Computed values

| formula | symmetry | case | method | result | experiment |
|---|---|---|---|---|---|
| As6BiCu23GaPS32 | Cm | - | r²SCANh | net magnetic moment μ 0.00 μB/atom | - |
| Cr2HfInK2S8 | C2/m | - | r2SCAN | shear modulus 19 GPa; elastic modulus (E) 48 GPa | - |
| Ba5Hf3O12 | P2/m | - | r²SCAN+rVV10 | mean atomic volume 15.8 Å³ per atom | - |
| ClO27S4TcTe7 | P1 | - | r²SCAN+rVV10 | mean atomic volume 15.0 Å³ per atom | - |
| hollandite TiO2 | I4/m | - | r2SCAN | ρ_calc 3.45 g/cm^3; E_compound − E_competing phases 65 meV atom⁻¹; cohesive energy per atom 6.72 eV atom⁻¹ | density 3.46 g/cm³ (hollandite TiO2(H)); TiO2 (phase not stated): cohesive energy 6.45 eV per atom (heats of formation) |
| AlAuCu | I4mm | - | LDA | formation energy per atom -0.33 eV atom⁻¹ | - |
| CGa8Ni12Zn4 | Cmmm | spin-restricted | r2SCAN | ρ_calc 7.52 g/cm^3; cohesive energy per atom 3.85 eV atom⁻¹; N(E_F) 0.442 per eV per atom | - |
| BiThZr | P4/nmm | - | r²SCAN+rVV10 | compression modulus 95 GPa | - |
| nickel thiophosphate | C2/m | - | r²SCAN+rVV10 | net magnetic moment μ 0.00 μB/atom | - |
| B8HfIn6O24Pb | R-3 | (10-14) surface | r2SCAN | surface energy γ 1.09 J/m² | - |
| Hf2O6RbY | P4/mmm | - | r²SCAN+rVV10 | net magnetic moment μ 0.00 μB/atom | - |
| Na2PbS2 | C2/c | - | r2SCAN | ρ_calc 4.21 g/cm^3; cohesive energy per atom 3.19 eV atom⁻¹ | - |
| CoPdSn2Te2 | Pca21 | - | r2SCAN | ρ_calc 8.20 g/cm^3; cohesive energy per atom 3.57 eV atom⁻¹; N(E_F) 0.38 per eV per atom | - |
| BaSc2Se4 | Pmmn | - | r2SCAN | compression modulus 45 GPa | - |
| Gd12O36V11 | P-1 | - | HSE06 | theoretical energy band gap 1.59 eV | - |
| LiSi2BO6 | I-42d | - | r2SCAN | mean atomic volume 10.4 Å³ per atom | LiSi2BO6 (P21): volume 11.12 Å³/atom (diffraction) |
| O48Pb15TeZr16 | P1 | - | HSE06 | theoretical energy band gap 2.27 eV | - |
| GaAl3O6 | Cm | - | HSE06 | mean atomic volume 9.6 Å³ per atom | - |
| Cd2Li5N3 | R-3m | - | r2SCAN | ρ_calc 4.30 g/cm^3; E_compound − E_competing phases 109 meV atom⁻¹; cohesive energy per atom 2.68 eV atom⁻¹ | - |
| Al3InN4 | Cm | - | HSE06 | theoretical min. direct gap 3.51 eV; theoretical SOC-corrected band gap 3.51 eV | - |
| CoMn2TiV2 | P-3m1 | - | r2SCAN | shear modulus 102 GPa; elastic modulus (E) 248 GPa | - |
| Al2GaTa | I4/mmm | - | r2SCAN | ρ_calc 8.09 g/cm^3; E_compound − E_competing phases -18 meV atom⁻¹; cohesive energy per atom 4.84 eV atom⁻¹; N(E_F) 0.13 per eV per atom | - |
| Hf3Rh4Te4 | P-43m | - | r2SCAN | net magnetic moment μ 0.00 μB/atom | - |
| Mn2PbPd3 | Pmmm | - | r2SCAN | ρ_calc 10.50 g/cm^3; cohesive energy per atom 3.97 eV atom⁻¹; N(E_F) 0.276 per eV per atom | - |